Computed values

Compound, Space group, Case, experimental value, Functional, Remark, Result
N4 Sc2 W1, Fd-3m, -, -, r2SCAN, -, incompressibility 214 GPa
lanthanum oxytelluride (La2O2Te), I4/mmm, (103) facet, -, r2SCAN+rVV10, -, specific surface energy 0.84 J m-2
Bi1 Lu3 Mo2 O12, C2, -, -, r2SCAN+U, -, mean atomic volume 12.7 Å^3/atom
Al1 Cu1 Mg14 O16, Pmmm, -, -, HSE06, -, mean atomic volume 9.3 Å^3/atom
Ba4 Ni1 O5, P4/nmm, -, -, "a learned potential, harmonic, on a structure that the potential relaxed and DFT didn't", -, "frequency of the softest zone-centre optic mode with a machine-learning interatomic potential (negative when imaginary) 32 cm⁻¹; ML-potential frequency of the top Gamma-point phonon excluding the LO shift 537 cm⁻¹; minimum phonon frequency over cell-doubling q-points with a machine-learned interatomic potential (negative values denote imaginary frequencies) 16 cm⁻¹; largest imaginary phonon frequency from a machine-learning potential (given as negative, 0 if none) 0 cm⁻¹; maximum phonon frequency (machine-learning potential) 597 cm⁻¹; average phonon frequency from a machine-learning interatomic potential 205 cm⁻¹"
Lu2 O1 Sn1, P4/nmm, -, -, r2SCAN+rVV10, -, modulus of rigidity (G) 52 GPa; Young's modulus (Y) 132 GPa
Ti3CdC2, P3m1, -, -, r2SCAN, -, mean atomic volume 13.4 Å^3/atom
Li5 Pd4 Pt1, R-3m, -, -, r2SCAN, -, mass density 7.96 g/cc; formation energy ΔE_cp relative to the most competing phases 4 meV atom⁻¹; atomization energy per atom 3.45 eV per atom; DOS(E_F) 0.28 per eV per atom
Ta2VO6, P42/mnm, -, -, "r2SCAN, with HSE06's ε∞", -, highest zone-centre vibrational frequency including the LO shift 831 cm⁻¹; greatest of the three principal refractive indices 2.58
Cr5 O12, P2_13, -, -, r2SCAN+U, -, mean atomic volume 15.2 Å^3/atom
ordered Ba0.5Sr0.5Ag2, P6/mmm, spin-orbit: if heavy, -, "phonons alone in r2SCAN, at 300 K", -, "phonon contribution to the electrical resistivity at 300 K 15.73 μΩ·cm; electron mean free path λ at 300 K (r2SCAN, with any SOC correction) 13.7 nm"
Cu2 Hg1 O2, C2/m, temperature: 300, -, "Boltzmann equation in PET-MAD, on a structure that the potential relaxed and DFT didn't", -, "directionally averaged lattice contribution to the thermal conductivity at 300 K (MLFF + BTE) 2.25 W m⁻¹ K⁻¹; κ_L along the highest-κ_L direction (BTE, MLIP, 300 K) 3.83 W m⁻¹ K⁻¹; lattice contribution to the thermal conductivity at 300 K, minimized over direction (Boltzmann equation, ML interatomic potential) 0.59 W m⁻¹ K⁻¹; κ_L anisotropy (max/min) at 300 K from the phonon BTE with an ML potential 6.46; average lattice thermal conductivity without isotope scattering at 300 K from the Boltzmann transport equation with a machine-learned interatomic potential 2.27 W m⁻¹ K⁻¹; mode-averaged relative phonon linewidth ⟨Γ/ω⟩ (MLFF + BTE, 300 K) 3.74 %"
Ge2 I2 Te1, R-3m, carriers: both, -, "HSE06 with spin-orbit coupling where it matters, averaged at 300 K", -, HSE06 mean hole effective mass m_h* 0.49 m_0
α-alumina, -, "temperature: 300, grain: 20", "thermal conductivity = 30 W/(m K) (α, 298 K)", "Boltzmann equation in PET-MAD, on a structure that the potential relaxed and DFT didn't", -, "directionally averaged lattice contribution to the thermal conductivity at 300 K (MLFF + BTE) 31.32 W m⁻¹ K⁻¹; κ_L along the highest-κ_L direction (BTE, MLIP, 300 K) 34.01 W m⁻¹ K⁻¹; lattice contribution to the thermal conductivity at 300 K, minimized over direction (Boltzmann equation, ML interatomic potential) 29.97 W m⁻¹ K⁻¹; κ_L anisotropy (max/min) at 300 K from the phonon BTE with an ML potential 1.13; average lattice thermal conductivity without isotope scattering at 300 K from the Boltzmann transport equation with a machine-learned interatomic potential 31.36 W m⁻¹ K⁻¹; mode-averaged relative phonon linewidth ⟨Γ/ω⟩ (MLFF + BTE, 300 K) 0.84 %"
Re3Ru2OsB9, P63mc, -, -, r2SCAN, -, net magnetic moment μ 0.00 μB/atom
B1 lead telluride, -, -, thermal conductivity = 2.5 W/(m K) (300 K), Boltzmann equation in r2SCAN+rVV10, -, "coherence fraction κ_C/(κ_P + κ_C) at 300 K from r2SCAN BTE calculations 6.00 %; κ_L,max/κ_L,min at 300 K (r2SCAN, BTE) 1.00; lattice thermal conductivity along the least conductive direction at 300 K (BTE, r2SCAN) 1.77 W m⁻¹ K⁻¹; average frequency-normalised phonon linewidth at 300 K (Boltzmann transport, r2SCAN) 5.30 %; directionally averaged lattice thermal conductivity κ_L at 300 K from the r2SCAN phonon BTE 1.77 W m⁻¹ K⁻¹"
Mg2 O6 Sb1 Tl1, R3, -, -, r2SCAN+rVV10, -, mass density 6.81 g/cc; formation energy ΔE_cp relative to the most competing phases 5 meV atom⁻¹; atomization energy per atom 4.62 eV per atom
Cu1 Gd1 La1 O4, Pbcm, -, -, r2SCAN+U, without LO-TO splitting, maximum zone-center phonon frequency (no LO-TO splitting) 647 cm⁻¹
In1 Li1 Mo1 Ru1, F-43m, -, -, r2SCAN+rVV10, -, incompressibility 172 GPa
Ga1 Sb1 Te1, Pnma, "temperature: 900, bands: hse06, carriers: holes, doping: 19", -, "AMSET without the carriers' screening of phonons (r2SCAN's bands fitted to HSE06's, with spin-orbit coupling)", -, "μ_p at 900 K from AMSET 19 cm²/Vs; μ_h (AMSET, 900 K, second-best axis) 19 cm²/Vs; polar optical phonon (POP) fraction of intrinsic hole scattering at 900 K 69 %; inverse hole lifetime due to polar phonons in the impurity-free crystal at 900 K 74.5 per ps; hole mobility at p = 10¹⁹ cm⁻³ and 900 K (AMSET) 13 cm²/Vs; σ (p = 10¹⁹ cm⁻³, 900 K, AMSET) 20 S/cm"
B3 F5 O2, P2_1, -, -, r2SCAN, -, mean atomic volume 11.5 Å^3/atom
Ti2PoO6, C2/c, -, -, HSE06, -, net magnetic moment μ 0.00 μB/atom
ordered Mg0.5Zn0.5O, R3m, "temperature: 300, grain: 20", -, "Boltzmann equation in PET-MAD, on a structure that the potential relaxed and DFT didn't", -, "average lattice thermal conductivity at 300 K for a grain size of 20 nm (BTE, machine-learning potential) 12.55 W m⁻¹ K⁻¹"
Os3 Sc1 Ti2, P4/mmm, spin-orbit: if heavy, -, "Ziman's formula (on r2SCAN's electron-phonon coupling, with PBEsol's spin-orbit correction)", -, (1/ρ)(dρ/dT) of the phonon-limited resistivity at 300 K in r2SCAN with any SOC correction 0.381 % per K
Zr2O, Pnnm, (201) surface, -, r2SCAN, -, vacuum work function 2.99 eV
Cd1 Cs3 Ga1 O4, P2_12_12_1, -, -, r2SCAN, -, calculated min. direct gap 2.72 eV
C3 N4 Na4, I-42d, -, -, "r2SCAN, of the electrons alone, at long wavelengths", -, linear birefringence 0.117; optical index n 1.549
Al2 C2 Sr1, P-3m1, carriers: electrons, -, "a model fitted to full electron-phonon transport (PBEsol, on bands fitted to HSE06's)", -, n-type PF_max 22 μW/(cm K²)
KBiP2Se6, P21, -, volume = 27.13 Å³/atom (diffraction), r2SCAN, -, mean atomic volume 28.4 Å^3/atom
Al2 O6 W1, P4_2/mnm, "temperature: 300, grain: 20", -, r2SCAN+U, -, r²SCAN+U Boltzmann transport lattice thermal conductivity κ_lat along [001] at 300 K 14.37 W m⁻¹ K⁻¹
Al2 Nb6 O11, P-3m1, (0001) facet, -, r2SCAN, -, E_vac − E_VBM 4.03 eV
C2 Mo1 Sc1, P6_3/mmc, -, -, r2SCAN, -, modulus of rigidity (G) 90 GPa; Young's modulus (Y) 241 GPa